DFT (r2SCAN) run on hexagonal TaP in P6̄m2, biaxially strained by -0.75% in the (112̄0) plane finished: V/N = 16 Å³/atom
DFT (r2SCAN) run on cubic AgBi in Fm3̄m finished: V/N = 26 Å³/atom
DFT (PBEsol) run on Mg2ZrTiO6 in P4/mmm finished: V/N = 12 Å³/atom
r²SCAN+rVV10 run on rhombohedral ZnSnO₃ in R3m, biaxially strained by -1.2% in the (0001) plane finished: V/N = 12 Å³/atom
revPBE+D3(BJ) run on rhombohedral Mg₂SnGeO₆ in R3, pressure: 8 GPa finished: V/N = 10 Å³/atom
rVV10 run on trigonal ScSnGeSbSe₅ in P3m1 finished: V/N = 26 Å³/atom
GFN1-xTB (tight binding) run on cubic Al₄As₃N in P4̄3m finished: V/N = 19 Å³/atom
PET-OMat-S (machine-learned potential) run on hexagonal LaPd₂ in P6/mmm, biaxially strained by -2% in the (0001) plane finished: V/N = 22 Å³/atom
DFT (PBEsol) run on ScTaO4 in Cmc21, at 3 GPa finished: V/N = 12 Å³/atom
DFT (PBEsol) run on trigonal BaSb₂O₆ in P3̄1m finished: V/N = 16 Å³/atom; vs observed: volume 15.59 Å³/atom (294 K, diffraction)
MACE-MPA-0+D3(BJ) (machine-learned potential) run on orthorhombic Cd₂SeTe in Pmc2₁ finished: V/N = 32 Å³/atom
PET-OMat-S (machine-learned potential) run on perovskite CsCdF₃, biaxially strained by -1% in the (001) plane finished: V/N = 19 Å³/atom